- Al2 N1 P1(11-20) slab (P3m1), 8.7 Å slab: PBE+D3(BJ) E_vac − E_CBM 3.90 eV
- delta-Al3Ni2 (P-3m1), (0001) surface, 4.9 Å film: r²SCAN work function φ 4.56 eV
- Al5 As4 Ga1 P2(010) slab (Cm), 6.0 Å slab: GGA-PBE E_surf 0.84 J/m2
- Al1 B3 N4, free-standing 2D crystal: GGA-PBEsol theoretical E_g 4.45 eV
- ordered InAs0.75Sb0.25 (R3m), Cd_{In} (site 1 of 4), 25% Cd-doped: GGA-PBEsol a-axis length 4.299 Å, lattice parameter c 43.94 Å, mean distance between the dopant and its 4 nearest neighbours 2.754 Å, ΔV/V (per-atom volumes) -1.696 %
- lithium hafnium zirconium oxide (Li4HfZrO6) (C2): MACE-MPA-0 (machine-learned potential) volume per atom 10.3 Å³ per atom
- PtTe2 (P-3m1), (10-10) surface, 7.0 Å film: AM05 work function φ 4.76 eV [measured: PtTe2 (1T, P-3m1): work function 4.65 eV (single crystal, (001) face, ultraviolet photoelectron spectroscopy)]
- scandium gallium aluminum sulfide (ScGaAl2S6) (R3), Pb_{Al} (site 2 of 2), substituted fraction x = 1/6: GGA-PBE ΔE_sub 2.35 eV
- Ga3PAsSb (Imm2): GGA-PBE theoretical widest DOS gap near the Fermi level E_F 0.318 eV, theoretical highest occupied to lowest unoccupied eigenvalue gap 0.318 eV
- ordered Sn0.2Si0.8C (P3m1), V_{Si}^× (site 4 of 4), 30 atoms per supercell, pure elements as reference: SevenNet-0 (machine-learned potential) formation enthalpy 7.93 eV
- intermetallic AgAl5(100) slab (C2/m), 21.0 Å slab: WC work function φ 3.88 eV
- magnesium copper indium sulfide (MgCuIn4S8) (F-43m): GGA-PBEsol volume per atom 21.3 Å³ per atom
- cubic barium fluoride(111) slab (Fm-3m), 10.9 Å slab: DFT-LDA theoretical E_g 6.02 eV [measured: bulk BaF2 (fluorite, Fm-3m): band gap 10.59 eV (low temperature)]
- Pt1 S2 Se4 Sn2 (Cm): PET-OMAD-S+D3(BJ) (machine-learned potential) volume per atom 21.0 Å³ per atom
- Hg2CuTi-type Cr2CoAl: MACE-MPA-0 (machine-learned potential) enthalpy of formation -0.12 eV per atom
- α-cristobalite SiO2 (P41212), (100) surface, 10.1 Å film: GGA-PBEsol E_vac − E_VBM 7.05 eV [measured: SiO2 (amorphous): ionisation energy 9.4 eV]
- tantalum titanium carbide (Ta3Ti2C5) (C2/m): GGA-PBE (remark: doubtful: it includes the strain energy of another functional's geometry) enthalpy of formation -0.80 eV per atom
- tin monoxide (Pmn2_1), free-standing 2D crystal, 4-layer-thick film: PBE+D3(BJ) theoretical E_g^dir 2.022 eV [measured: bulk SnO (P4/nmm): smallest direct gap 2.5 eV]
- pyrite-type iridium oxide(110) slab, 8.6 Å slab: vdW-DF2 work function φ 5.20 eV
- ordered Al0.5Ga0.5N (P4/mmm): GW (G0W0@PBE) theoretical E_g 2.39 eV
- Nb2W5 (C2/m), (001) surface, 15.7 Å film: GGA-PBE work function φ 3.29 eV
- fcc cobalt: GGA-PBE volume per atom 10.8 Å³ per atom [measured: volume 11.17 Å³/atom (diffraction)]
- Mo1 S1 Se1 (P-6m2), S_{Mo}^× (next to 6 Se), supercell of 24 atoms: r2SCAN+D3(BJ) average outward displacement of the defect's nearest neighbors 0.050 Å, maximum atomic displacement in the host lattice 0.100 Å
- gold copper antimonide (AuCuSb2) (P-3m1), (10-10) slab, 7.4 Å slab: GGA-PBEsol work function φ 4.35 eV